Calculated properties

PBE+D4 gives an orthorhombic MgCdZn₂O₄(010) slab (space group Amm2) (thickness t = 4.0 Å) a theoretical electronic band gap of 0.00 eV.
SevenNet-0 (machine-learned potential) gives monoclinic W₃MoS₅Te₂Se (space group Pm) (remark: doubtful: it includes the strain energy of another functional's geometry) a ΔH_mix relative to W₃MoS₅Se₃ (Pm) and W₃MoS₅Te₃ (Pm) of 3.094 meV per atom.
PBEsol gives a hexagonal Mn₃Ge(0001) slab (space group P6₃/mmc) (thickness t = 6.2 Å) (remark: doubtful) a mean NN distance of 2.462 angstrom, a film thickness (nucleus to nucleus) of 4.597 angstrom and a smallest interatomic separation of 2.421 angstrom.
PBE gives a neutral B vacancy in MoB4 (space group Immm) (25-atom cell) a mean radial displacement of the defect's first coordination shell (positive outward) of 0.139 angstrom and a maximum host-atom displacement Δr_max of 0.235 angstrom.
r²SCANh predicts that trigonal BeCdHgSe₃ (space group P3m1) has a theoretical largest gap near EF of 1.199 eV and a theoretical E_LUMO − E_HOMO of 1.199 eV.
PBE predicts that a (0001)-cut slab of ordered Mg₀.₇₅Cd₀.₂₅ (t ≈ 10 Å, outermost Cd atoms replaced with Pd) has a mean NN distance of 2.919 angstrom, a separation of the outermost nuclei along the surface normal of 7.701 angstrom and a nearest-neighbour separation between a substitutional atom and the host film of 2.717 angstrom.
PBE+D4 gives a monoclinic InAl₂AsSb₂(010) slab (space group Cm) (thickness t = 6.6 Å) (remark: doubtful: it includes the strain energy of another functional's geometry) a surface energy σ of 0.72 J m⁻².
LDA predicts that Bi replacing Se (next to 2 Ti and 1 Zr) in monoclinic ordered Zr₀.₅Ti₀.₅Se₂ (space group P2/m) (12.5% Bi doping, -1.5% biaxial strain in the (100) plane) has a near-Fermi-level density of states (DOS, window half-width ≈ 0.4 eV) of 0.435 states/eV per atom.
PBE predicts that K replacing Sr in hexagonal SrAg₅ (space group P6/mmm) (16.7% K-doped) has a near-Fermi-level density of states (DOS, window half-width ≈ 0.4 eV) of 0.364 states/eV per atom.
PBE0@PBE gives a tetragonal SnF₂(001) slab (space group P4₁2₁2) (thickness t = 10.7 Å) an ionization energy of 6.81 eV.
PBE+D3 gives a (112̄0)-oriented surface of greenockite (CdS) (thickness t = 10.5 Å) a theoretical electronic band gap of 1.72 eV. Experimentally, bulk CdS (greenockite, P63mc) has a band gap of 2.4 eV.
r²SCAN predicts that an O3-type NaCrS₂(112̄0) slab (thickness t = 5.3 Å) has a surface energy σ of 1.08 J m⁻².
r²SCAN predicts that an orthorhombic MoFe₂B₄(001) slab (space group Immm) (thickness t = 6.3 Å) (remark: doubtful: it includes the strain energy of another functional's geometry) has a surface energy σ of 2.06 J m⁻².
LDA gives an isolated sheet of monoclinic Tl₂Ti₂AsPSe₁₀ (space group Cm) (1 ML) an electron affinity (EA) of 5.03 eV.
LDA predicts that Bi substituting for Ge (4-fold site) in Ge3Si3N8 (space group Imm2) (1 in 6) (remark: doubtful) has a net μ_spin per cell of 0.204 μB and a maximum local spin moment of 0.027 μB.
HSEsol predicts that chalcopyrite-type ZnGeP₂ has a theoretical electronic band gap of 1.86 eV. In the lab, ZnGeP2 (I-42d) shows a band gap of 2.0 eV (single crystal, absorption edge and electroreflectance).
WC gives an orthorhombic TaW(010) slab (space group Cmmm) (thickness t = 11.5 Å) (remark: doubtful: it includes the strain energy of another functional's geometry) a surface energy σ of 2.98 J m⁻².
PBEsol predicts that a neutral Li interstitial in HfTiO4 (space group P-421m) (24-atom cell) has a theoretical E_LUMO − E_HOMO of 0.000 eV.
PBEsol gives the (110) surface of RuCoAl2 (space group P4/mmm) (8.2 Å film) a mean NN distance of 2.464 angstrom, a film thickness (nucleus to nucleus) of 6.252 angstrom and a smallest interatomic separation of 2.394 angstrom.
PBE predicts that the (001) surface of MgTiO3 (space group C2/m) (17.8 Å film) has an electron affinity (EA) of 5.81 eV.
LDA predicts that a neutral B vacancy defect in tetragonal LuNi₂B₂C (space group I4/mmm) (30-atom host supercell, chemical potentials taken from the elemental phases) has a formation energy E_f of 2.11 eV.
HSE06 gives a neutral N vacancy defect (site 3 of 4) in trigonal ordered In₀.₂₅Ga₀.₇₅N (space group P3m1) (supercell size: 32 atoms) (remark: doubtful) a net μ_spin per cell of 0.500 μB and a maximum local spin moment of 0.066 μB.
PBEsol predicts that Cd2Zn2Se3Te (space group Cm) has a smallest interatomic separation of 2.473 angstrom.
PBEsol gives a trigonal ScInGa₂O₆(101̄0) slab (space group P3̄m1) (thickness t = 5.7 Å) an electron affinity (EA) of 4.61 eV.